Computed values

crystal  symmetry  system  functional  result  experiment
cubic ordered Mg$_{0.75}$Zn$_{0.25}$Te  P-43m, #215  neutral V$_{\mathrm{Zn}}$, in the zinc-rich limit  r2SCAN+rVV10  defect formation energy 3.4 eV  -
hexagonal Pd$_9$Zr$_3$K$_2$P$_7$  P-6, #174  -  DFT-r2SCAN  formation enthalpy -0.8 eV atom⁻¹  -
Na2Ca6Mn8H3Si15BO45  P1  neutral Si vacancy, Si-rich  r2SCAN+U  defect formation energy 4.7 eV  -
orthorhombic TaHfSi  Pnma, #62  -  DFT-r2SCAN  net magnetization 0.0 μB/atom  -
NiPt4  C2/m  (001) surface, slab: large  DFT-r2SCAN  r²SCAN ΔE$_{ads}$(H) -0.33 eV; r²SCAN ΔE$_{ads}$(S) -1.26 eV; hydrogen adsorption energy minus sulfur adsorption energy with the r2SCAN meta-GGA functional 0.92 eV  -
Mn2Co3Ni  Cmmm  (110) surface  DFT-r2SCAN  E$_{vac}$ − E$_F$ 4.0 eV  -
triclinic Mg$_{23}$GeN$_{16}$  P1, #1  -  r2SCANh  formation enthalpy -0.8 eV atom⁻¹  -
monoclinic LaPO$_4$(110) surface  -  against: GaN  DFT-r2SCAN  E$_{vac}$ − E$_{VBM}$ (semilocal DFT) 7.45 eV; electron affinity E$_{ea}$ calculated with a semilocal XC functional 2.06 eV  -
O'-form P$_2$O$_5$  -  -  DFT-r2SCAN  formation enthalpy -2.1 eV atom⁻¹  P4O10 (hexagonal, R3c): formation enthalpy = -2984 kJ/mol (298.15 K, relative to white P)
adelite (CaMgAsO$_5$H)  -  -  a hybrid's calculation of manganese's light (HSE06 ΔSCF on r2SCAN+U's structure, scaled to measurement)  Mn²⁺ emission energy 1.44 eV  -
triclinic Ga$_4$CuLi$_3$Si$_8$O$_{24}$(100) surface  P1, #1  -  DFT-r2SCAN  E$_{surf}$ 1.0 J/m2  -
rhombohedral Ir$_4$SiTe$_7$  R3, #146  -  DFT-r2SCAN  B$_0$ 128 GPa  -
MnFeAu2  I4/mmm  -  DFT-r2SCAN  mean atomic volume 16 Å³/atom  -
Mg2SiO4  Fd-3m  (100) surface  DFT-r2SCAN  E$_{surf}$ 1.6 J/m2  -
hexagonal AlTa$_4$C$_3$(10-11) surface  P6$_3$/mmc, #194  -  DFT-r2SCAN  E$_{surf}$ 2.5 J/m2  -
orthorhombic Fe$_2$Ba$_2$O$_5$  Cccm, #66  -  r2SCAN+U  shear modulus 55 GPa; modulus of elasticity in tension 142 GPa  -